Computed values

Within HSE06, rhombohedral Al4C3 (+3% (0001) biaxial strain) is found to have a calculated electronic band gap of 2.10 eV. As measured, unstrained Al4C3 (R-3m) has a band gap of 2.3 eV (single crystal, optical absorption).
SrAl2HfO6 [Imm2] (-4.5% [100] uniaxial strain) was studied in HSE06@PBE, where its calculated electronic band gap equals 6.00 eV.
Within HSE06@PBE, Ag2BeSiO4 [Pc] is found to have a calculated electronic band gap of 2.56 eV.
Within HSE06@PBE, Ag2TaNbO6 [R3] (+2% biaxial strain parallel to (0001), zero out-of-plane strain) is found to have a calculated electronic band gap of 3.95 eV.
Within HSE06, ZrSiO4 [Cmmm] (same cell size and shape as GeSiO4) is found to have a calculated electronic band gap of 2.88 eV. Experiment gives unstrained ZrSiO4 (amorphous) a band gap of 6.0 eV.
Within r2SCAN, GeSiO4 [P2] (under uniaxial strain of -1.5% in the [001] direction, other dimensions fixed) is found to have a calculated electronic band gap of 5.14 eV.
B1 AlN was studied in TPSS, where its calculated electronic band gap equals 4.76 eV. In the lab, AlN (wurtzite, P63mc) shows a band gap of 6.3 eV (298 K).
LiCaAlF6 [P312] was studied in GW (G0W0 from PBEsol), where its calculated electronic band gap equals 11.97 eV. Measurements on LiCaAlF6 (Li2ZrF6 type, P-31c) find a band gap of 12.65 eV.
beta-quartz SiO2 was studied in PBE+D3(BJ), where its calculated electronic band gap equals 5.91 eV. When SiO2 (phase not stated) is measured, the band gap is 9.0 eV (300 K).
Within HSE06, a sheet of GaSe is found to have a calculated electronic band gap of 3.09 eV.
Within PBEsol, KCaZrTaO6 [F-43m] is found to have a calculated electronic band gap of 2.69 eV.
Sc2Ge2Te5 [P-3m1] (at p = 2 GPa) was studied in GW (G0W0 from PBE), where its calculated electronic band gap equals 0.84 eV.
SnSiC2 [P-4m2] (+3% (110) biaxial strain) was studied in HSE06@PBE, where its calculated electronic band gap equals 1.42 eV.
SnPb3SSe2Te [Pmmm] was studied in mBJ (remark: doubtful: so small a gap may close between the k-points), where its calculated electronic band gap equals 0.05 eV.
Within r2SCAN, In3AlP2As2 [Cm] is found to have a calculated electronic band gap of 1.11 eV.
In3GaSbAs3 [Pm] (-2.25% (001) biaxial strain) was studied in HSE03 (remark: doubtful: the step to a band edge, which was taken from another method's bands, may not hold here), where its calculated electronic band gap equals 0.00 eV.
hexagonal Li3P [P63/mmc] (+1% biaxial strain in the (0001) plane) was studied in PBEsol, where its calculated electronic band gap equals 0.67 eV.
Zn2STe [P-4m2] (-1% (001) biaxial strain) was studied in GLLB-SC, where its calculated electronic band gap equals 1.67 eV. Experiment gives unstrained ZnS0.5Te0.5 (alloy) a band gap of 2.36 eV.
Within HSE06@PBE, BaSrHf2O6 [P4/mmm] (+1% [110] uniaxial strain) is found to have a calculated electronic band gap of 5.38 eV.
Within rSCAN, orthorhombic GeS [Pnma] (+1% biaxial strain in the (100) plane) is found to have a calculated electronic band gap of 1.47 eV. In the lab, unstrained GeS (Pnma) shows a band gap of 1.6 eV.
Within PBE, MnP-type PdGe [Pnma] (-1% uniaxial strain along [100]) is found to have a calculated electronic band gap of 0.00 eV.
TaNb2VO10 [Amm2] was studied in HSE06, where its calculated electronic band gap equals 3.21 eV.
Within r2SCAN, TiCu3Al8 [C222] is found to have a calculated electronic band gap of 0.00 eV.
Within WC, YN [P6_3/mmc] is found to have a calculated electronic band gap of 0.59 eV. Experiment gives YN (Fm-3m) a band gap of 1.5 eV.